scheelite-type scandium vanadate (I41/a), (001) biaxial strain, ε_∥ = +1.5%, ε_⊥ = 0 by r2SCANh => theoretical bandgap energy 3.70 eV; vs measured: unstrained ScVO4 (I41/amd): optical gap 3.49 eV (77 K, lowest band of the luminescence excitation spectrum)
YKSe2 (P-3m1) by DFT (r2SCAN) => theoretical bandgap energy 2.43 eV
B1 yttrium nitride by DFT (PBEsol) (remark: doubtful: the gap is so narrow that the bands may be crossed or inverted) => theoretical bandgap energy 0.08 eV; vs measured: band gap 1.5 eV
Cs3Ag2AuCl6 (C2/m) by rev-vdW-DF2 => theoretical bandgap energy 3.26 eV
TiPtSe4 (P-3m1) by HSE06+D3(BJ) => theoretical bandgap energy 0.00 eV
Ga4PBiSb2 (Pmm2) by DFT (LDA) => theoretical bandgap energy 0.00 eV
CdPb3Se2STe (Cm) by hybrid DFT (HSE06) => theoretical bandgap energy 1.61 eV
Mg2Zn2S3Te (Amm2), uniaxial strain ∥ [010]: -3.6% by hybrid DFT (HSE06) => theoretical bandgap energy 2.04 eV
Y2Cu3Ga (Cm) by DFT (r2SCAN) => theoretical bandgap energy 0.00 eV
Tl2AlGaS4 (I-42m) by HSE03 => theoretical bandgap energy 0.00 eV
ThCr2Si2-type LaNi2As2, ε_biax = +1.5% in the (001) plane by HSEsol => theoretical bandgap energy 0.00 eV
Mn2Ga2Ge (P-3m1) by hybrid DFT (HSE06) => theoretical bandgap energy 0.00 eV
Ga3Al3TeSe2S3 (P31m), ε_biax = -1% in the (0001) plane by HSE06+D3(BJ) => theoretical bandgap energy 1.82 eV
zincblende beryllium sulfide (F-43m), ε_biax = -1% in the (111) plane by GW (G0W0@r2SCAN) => theoretical bandgap energy 4.62 eV; vs measured: unstrained BeS (F-43m): band gap 5.5 eV
AuAg3 (I4/mmm) by hybrid DFT (HSE06) => theoretical bandgap energy 0.00 eV
LiCo2Ge (I4/mmm) by HISS => theoretical bandgap energy 0.00 eV
RuSn2 (I4/mcm), (110) biaxial strain, ε_∥ = +2%, ε_⊥ = 0 by optB88-vdW => theoretical bandgap energy 0.00 eV
Si5C (P3m1) by HSE12s => theoretical bandgap energy 0.00 eV
LiYS2 (I41/amd) by DSH => theoretical bandgap energy 3.52 eV
Fe7Al2 (P-3m1) by rev-vdW-DF2 => theoretical bandgap energy 0.00 eV
SrHgSn (P63mc), uniaxial strain ∥ [0001]: +1% by DFT (r2SCAN) => theoretical bandgap energy 0.00 eV
LiCuAl2Te4 (I-4) by evGW@r2SCAN => theoretical bandgap energy 2.82 eV
CaMgIn2I6 (Pm) by HISS => theoretical bandgap energy 3.22 eV
FrNbN2 (Fd-3m) by M08-SO => theoretical bandgap energy 4.71 eV
AgInSe2 (R-3m), +1.5% biaxial strain in the (11-20) plane, other dimensions held by optB88-vdW => theoretical bandgap energy 0.00 eV; vs measured: unstrained AgInSe2 (I-42d): band gap 1.18 eV
Sr2RuH6 (Fm-3m) by hybrid DFT (HSE06) => theoretical bandgap energy 3.67 eV
alpha-cadmium sulphate, at 8 GPa by M06-SX => theoretical bandgap energy 6.33 eV
CoMo (Pm-3m) by SCAN (remark: not the ground state) => theoretical bandgap energy 0.00 eV
cobalt phosphoselenide (CoPSe) (Pmn21) by HISS (remark: doubtful) => theoretical bandgap energy 1.12 eV
CaHSCl (P63mc) by DD-r2SCANH => theoretical bandgap energy 7.00 eV
KHfF5 (Immm) by HSEsol => theoretical bandgap energy 8.85 eV
WPtCu (P4/nmm) by HISS => theoretical bandgap energy 0.00 eV